ErPt7 (space group Fm-3m)
functional: r2SCAN
average volume per atom: 16 A^3/atom

monoclinic Ag2CdSiTe4 (space group Pc, #7)
functional: HSE06
average volume per atom: 32 A^3/atom

monoclinic Lu6Se2S3 (space group C2/m, #12)
functional: r2SCAN
average volume per atom: 22 A^3/atom

tetragonal Zn4BeS5 (space group I-4, #82)
functional: r2SCAN
average volume per atom: 18 A^3/atom

orthorhombic Hf2NbTl (space group Cmcm, #63)
functional: r2SCAN
average volume per atom: 21 A^3/atom

monoclinic SmCoC2 (space group Cc, #9)
functional: r2SCAN+rVV10
average volume per atom: 12 A^3/atom

orthorhombic Sc2SiAs (space group Cmcm, #63)
functional: r2SCAN
average volume per atom: 19 A^3/atom

rhombohedral Ta8Rh (space group R-3, #148)
functional: r2SCAN
average volume per atom: 17 A^3/atom

Sr5Au2Bi5 (space group C2/m)
functional: r2SCAN+rVV10
average volume per atom: 33 A^3/atom

orthorhombic Sr4Ni (space group Cmcm, #63), no spin
functional: r2SCAN+rVV10
average volume per atom: 43 A^3/atom

cubic MnGa2O4 (space group Fd-3m, #227)
functional: HSE06
average volume per atom: 11 A^3/atom

Fe4GaAl3 (space group I4/mmm)
functional: r2SCAN
average volume per atom: 13 A^3/atom

orthorhombic Ba6Mn5O16 (space group Cmce, #64)
functional: r2SCAN+rVV10
average volume per atom: 14 A^3/atom
experiment: volume 13.88 Å³/atom (diffraction)

monoclinic ordered Cd0.0625Zn0.9375O (space group Cm, #8)
functional: r2SCANh
average volume per atom: 12 A^3/atom

La5Sb4I (space group Immm)
functional: r2SCAN+rVV10
average volume per atom: 35 A^3/atom

tetragonal PbZn15Be16Se32 (space group I-4, #82)
functional: HSEsol
average volume per atom: 20 A^3/atom